Simulation summary

r2SCAN meta-GGA predicts that NaSc4S5 (space group R-3m) has a mean specific surface energy of the Wulff polyhedron of 0.58 J/m², a percentage area of the main crystallographic form in the equilibrium habit of 93 %, a flatness of the equilibrium crystal shape of 1.07, an elongation of the equilibrium crystal shape of 1, an equilibrium crystal shape (ECS) sphericity Ψ of 0.83 and a 5 nm particle formation energy of -1.976 eV/atom.

r2SCAN meta-GGA predicts that LiGaCl<sub>4</sub> (lithium tetrachlorogallate) (space group P2<sub>1</sub>/c) has a ΔH<sub>f</sub> of -1.61 eV/atom.

r2SCAN+rVV10 predicts that dimorphite (As4S3) (space group Pnma) has a theoretical lowest direct bandgap of 2.29 eV.

the study of a defect (r2SCAN, along one configuration coordinate) gives substitutional yttrium on the tin site (Y<sub>Sn</sub>) in rutile tin dioxide (space group P4<sub>2</sub>/mnm) a defect emission linewidth (FWHM) at T = 300 K of 0.63 eV and a Huang-Rhys factor of the defect of 21.3.

r2SCAN+U gives platinum vanadium oxide (PtVO<sub>4</sub>) (space group I4<sub>1</sub>md) a largest site-resolved magnetic moment of 0.88 μ_B, a spontaneous magnetization of 0.00 T and an energy change from FM to the most stable non-FM ordering of -4 meV per magnetic atom.

r2SCAN meta-GGA predicts that the (010) surface of CaSn (space group Cmcm) has a ΔE_H* (r2SCAN) of 0.08 eV.

When LiIrSn4 (I4/mcm) is measured, the volume is 20.35 Å³/atom (diffraction). r2SCAN+rVV10 predicts that LiIrSn4 (space group I4/mcm) has a volume per atom of 20.5 Å³ per atom.

HSE06 hybrid DFT gives AlCuOTe (space group P4/nmm) a theoretical bandgap energy of 0.00 eV.

r2SCAN meta-GGA gives the Zr-Fe-Al compound Zr<sub>6</sub>FeAl<sub>2</sub> (space group P-62m) an elongation of the equilibrium crystal shape of 1.05, a flatness of the equilibrium crystal shape of 1, a percentage area of the main crystallographic form in the equilibrium habit of 43 %, a mean specific surface energy of the Wulff polyhedron of 1.75 J/m², a 5 nm particle formation energy of 0.010 eV/atom and an equilibrium crystal shape (ECS) sphericity Ψ of 0.96.

GGA-PBEsol gives a (11-20)-oriented surface of barium tantalum sulfide (BaTaS<sub>3</sub>) (space group P6<sub>3</sub>/mmc) an electron work function of 3.87 eV.

a fit to the RPA's screening (on r2SCAN's bands) gives Ruddlesden–Popper Ba<sub>3</sub>O<sub>7</sub>Sn<sub>2</sub> a range-separation parameter of 1.40 Å⁻¹.

r2SCAN meta-GGA predicts that the (001) surface of SrPdCu (space group Imma) has an electron work function of 2.73 eV.

r2SCAN meta-GGA gives the Mn-Pd-Pt compound MnPd<sub>3</sub>Pt<sub>4</sub> (space group I4/mmm) an elongation of the equilibrium crystal shape of 1, a flatness of the equilibrium crystal shape of 1.038, a mean specific surface energy of the Wulff polyhedron of 1.75 J/m², a 5 nm particle formation energy of -0.054 eV/atom and an equilibrium crystal shape (ECS) sphericity Ψ of 0.93.

the study of a defect (r2SCAN+rVV10, against HSE06's band edges) predicts that substitutional chlorine on the sulfur site (Cl<sub>S</sub>) in Bi<sub>3</sub>O<sub>2</sub>S<sub>3</sub> (space group I4/mmm) has a defect formation enthalpy at mid-gap E<sub>F</sub> under the growth conditions most favourable to the defect of 0.17 eV.

r2SCAN meta-GGA gives a (113)-oriented surface of lanthanum nickel iridium germanide (La<sub>2</sub>Ni<sub>3</sub>IrGe<sub>4</sub>) (space group P4mm) (nonmagnetic calculation) a surface energy γ of 1.31 J/m².

r2SCAN meta-GGA predicts that gallium zirconium nitride (GaZr<sub>7</sub>N<sub>8</sub>) (space group Fm-3m) has a ΔH<sub>f</sub> of -1.63 eV/atom.

r2SCAN meta-GGA predicts that the Sc-V-Re compound Sc<sub>2</sub>VRe<sub>3</sub> (space group R-3m) (remark: the magnetic order is undecided) has a largest site-resolved magnetic moment of 0.21 μ_B, a spontaneous magnetization of 0.02 T, an absolute DOS spin polarization at E<sub>F</sub> of 4 % and an energy change from FM to the most stable non-FM ordering of 2 meV per magnetic atom.

the study of a defect (r2SCAN, along one configuration coordinate) gives substitutional aluminum on the titanium site (Al<sub>Ti</sub>) in cubic O<sub>8</sub>Ti<sub>3</sub>Zn<sub>2</sub> a Huang-Rhys factor of the defect of 21.4 and a room-temperature linewidth of the acceptor emission band of 0.684 eV.

HSE06 hybrid DFT predicts that lithium barium antimonide (LiBaSb) (space group P4/nmm) has a theoretical bandgap energy of 0.75 eV.

r2SCAN meta-GGA gives a (001)-oriented surface of Ag<sub>2</sub>HgSSe<sub>3</sub>Si (space group Cm) (remark: may be polar) a surface energy γ of 0.71 J/m².

r2SCAN meta-GGA gives the W-Mn-Pt compound WMnPt<sub>6</sub> (space group P4/mmm) a largest site-resolved magnetic moment of 4.05 μ_B, a spontaneous magnetization of 0.38 T, an absolute DOS spin polarization at E<sub>F</sub> of 4 % and an energy change from FM to the most stable non-FM ordering of 9 meV per magnetic atom.

r2SCAN+rVV10 gives a (001)-oriented surface of AsMnS<sub>3</sub> (space group C2/m) a valence band maximum below the vacuum level of 6.10 eV.

r2SCAN+U with independent particles and HSE06's gap predicts that hexagonal cesium manganese fluoride (space group P6<sub>3</sub>/mmc) (gap: HSE06, wavelength: 589, thickness: 500) has a spread in the absorption edge across light polarizations of 0.09 eV, an absorption coefficient at 589 nm of 0.00 per μm, a theoretical maximum solar cell efficiency for a film 500 nm thick of 0.0 %, an independent-particle electronic dielectric constant of 2.42 and a ν<sub>d</sub> of 73.7.

r2SCAN meta-GGA gives Ag13Zn2 (space group C2/m) (slab: large) an energy of adsorption of H<sub>2</sub>O (r²SCAN meta-GGA) of -0.24 eV, an energy of adsorption of NH<sub>3</sub> (r²SCAN meta-GGA) of -0.49 eV and an E<sub>ads</sub>(H<sub>2</sub>O) − E<sub>ads</sub>(NH<sub>3</sub>) (r2SCAN) of 0.254 eV.

r2SCAN+rVV10 predicts that a (100)-oriented surface of Ag<sub>2</sub>HgS<sub>2</sub>Se<sub>2</sub>Sn (space group C2) has a semilocal electron affinity χ = E<sub>vac</sub> − E<sub>C</sub> of 5.08 eV and a semi-local DFT ionization potential (IP) of 5.25 eV.

HSE06 hybrid DFT gives Mg<sub>2</sub>V<sub>2</sub>O<sub>7</sub> (magnesium pyrovanadate) (space group C2/c) a theoretical lowest direct bandgap of 4.85 eV.

the study of doping limits (r2SCAN, against HSE06's band edges) predicts that ScNbO<sub>4</sub> (scandium niobate) (space group C2/c) has a p-type doping limit above the VBM of 1.81 eV.

r2SCAN meta-GGA predicts that CaNi2Si2 (space group I4/mmm) has a density of 4.69 g/cm^3, a ΔE vs. competing phases of -39 meV atom⁻¹, an E<sub>coh</sub> per atom of 4.80 eV/atom and a D(E<sub>F</sub>) of 0.54 per eV per atom.

r2SCAN+U predicts that Ba<sub>4</sub>CaCr<sub>4</sub>Cu<sub>2</sub>F<sub>28</sub> (space group C2) has a volume per atom of 13.8 Å³ per atom.

r2SCAN+rVV10 gives Hf3Sn (space group Cmcm) a magnetic moment per atom of 0.00 Bohr magnetons per atom.

r2SCAN meta-GGA predicts that Al15RhGe16O48 (space group P312) has a shear modulus μ of 75 GPa and a Young modulus of 192 GPa.

HSE06 hybrid DFT predicts that BPSi<sub>2</sub> (space group I2<sub>1</sub>2<sub>1</sub>2<sub>1</sub>) has a theoretical bandgap energy of 0.70 eV.